{"compound": "HgBr (mercurous bromide)", "space_group": "R-3m", "method": "optB86b-vdW", "formation enthalpy [eV/atom]": -0.3, "observed": "Hg2Br2 (tetragonal, I4/mmm): formation enthalpy = -206.9 kJ/mol"}
{"compound": "ordered In0.75Ga0.25N", "space_group": "I-42m", "method": "r²SCAN", "mass per unit volume [g/cc]": 6.76, "ΔE vs. competing phases [meV atom⁻¹]": 33, "cohesion energy [eV/atom]": 3.85}
{"compound": "Ca2 Cl7 Rb3", "space_group": "I4/mmm", "method": "r²SCAN+rVV10", "frequency of the lowest Γ-point optical mode [1/cm]": 25, "wavenumber of the highest vibrational mode at the Brillouin zone center with TO–LO splitting [1/cm]": 345, "mean wavenumber of the polar vibrational modes [1/cm]": 33}
{"compound": "Rb2OTe", "space_group": "Cmc21", "method": "HSE", "computed band-gap energy [eV]": 3.1}
{"compound": "Ba1 S3 Si1", "space_group": "P-1", "method": "r²SCAN", "V/N [Å³ per atom]": 27}
{"compound": "Cu1 Te2 Y1", "space_group": "P2_1/m", "method": "r²SCAN+D4", "effective mass of electrons [m_0]": 0.55}
{"compound": "Rb2TiSe3", "space_group": "Cmcm", "method": "r²SCAN+rVV10", "computed band-gap energy [eV]": 1.1}
{"compound": "Al1 Cu1 I1 Sb1", "space_group": "R3m", "method": "HSE", "computed band-gap energy [eV]": 2.1}
{"compound": "Ba(N3)2 (barium azide)", "space_group": "C2/m", "method": "HSE", "computed band-gap energy [eV]": 4.3}
{"compound": "GeOF2", "space_group": "C2/c", "method": "rev-vdW-DF2", "computed band-gap energy [eV]": 2.4}
{"compound": "CaSiO3", "space_group": "Cmcm", "method": "r²SCAN", "static ε_r": 9, "observed": "CaSiO3 (wollastonite, P-1): static permittivity = 6.6 (ceramic, at 1 MHz)"}
{"compound": "SrCo2GeSi", "space_group": "I4mm", "method": "GGA-PBEsol", "mass per unit volume [g/cc]": 6.20, "D(E_F) [per eV per atom]": 0.38}
{"compound": "ordered Sr0.5Ca0.5TeO3", "space_group": "P-1", "method": "r²SCAN", "effective mass of electrons [m_0]": 1.48}
{"compound": "K2NiF4-type strontium orthotitanate", "method": "r²SCAN with independent particles and HSE06's gap, at long wavelengths", "long-wavelength birefringence in the independent-particle approximation": 0.030, "independent-particle refractive index in the long-wavelength limit": 2.05}
{"compound": "Rb1 S2 Y1", "space_group": "R-3m", "method": "r²SCAN+rVV10", "net spin moment [μ_B/atom]": 0.0}
{"compound": "Au1 Na2", "space_group": "Fddd", "method": "r²SCAN", "formation enthalpy [eV/atom]": -0.3}
{"compound": "Ca1 Ir2 P2 Th1", "space_group": "P-3m1", "method": "r²SCAN", "mass per unit volume [g/cc]": 10.00, "cohesion energy [eV/atom]": 6.04, "D(E_F) [per eV per atom]": 0.673}
{"compound": "CuHgSeI", "space_group": "Pna21", "method": "r²SCAN+rVV10", "electron effective mass for density of states calculations [m_0]": 0.22, "electron effective mass in the lightest direction [m_0]": 0.18, "largest principal value of the conduction-band effective mass tensor [m_0]": 0.27, "energy separation to the next conduction band at the CBM [eV]": 0.94, "density of states effective mass of holes m_dh [m_0]": 1.51, "smallest principal effective mass of holes [m_0]": 0.60}
{"compound": "Cd1 In1 Li1", "space_group": "Pmma", "method": "r²SCAN", "width of the hyperbolic energy window [eV]": 0.00, "chroma √(a*² + b*²)": 2, "L* colour parameter": 88, "red–green coordinate a*": -1, "CIE b*": -2, "lowest principal plasma energy [eV]": 4.42}
{"compound": "AlB2-type scandium diboride", "space_group": "P6/mmm", "method": "PBEsol, Reuss's bound at 300 K", "Reuss lower bound on the bulk modulus at T = 300 K from GGA-PBEsol [GPa]": 192, "observed": "bulk modulus = 196 GPa (powder, high-pressure X-ray diffraction)"}
{"compound": "Ge1 Mo1 Si1", "space_group": "Cmcm", "method": "r²SCAN", "V/N [Å³ per atom]": 14}
{"compound": "Ga1 Os3 U2", "space_group": "P6_3/mmc", "method": "r²SCAN", "maximum local magnetic moment [μ_B]": 1.56, "volume magnetization μ_0M [T]": 0.29, "absolute spin polarisation at the Fermi level [%]": 22, "energy gain of the FM state over the most stable alternative spin configuration [meV per magnetic atom]": 11}
{"compound": "Ag2MgI4", "space_group": "I-42m", "method": "r²SCAN", "electronic contribution to the dielectric constant": 4.08}
{"compound": "InS (indium monosulfide)", "space_group": "C2/m", "method": "r²SCAN", "largest principal effective mass of holes [m_0]": 0.82, "energy separation between the highest and second-highest valence bands at the VBM k-point [eV]": 1.39, "minimum interband spacing to the next-higher band over near-edge electron states [eV]": 2.06, "minimum energy spacing between the highest and second-highest valence bands near the band edge [eV]": 1.12, "average in-plane hole effective mass (r2SCAN) [m_0]": 0.40}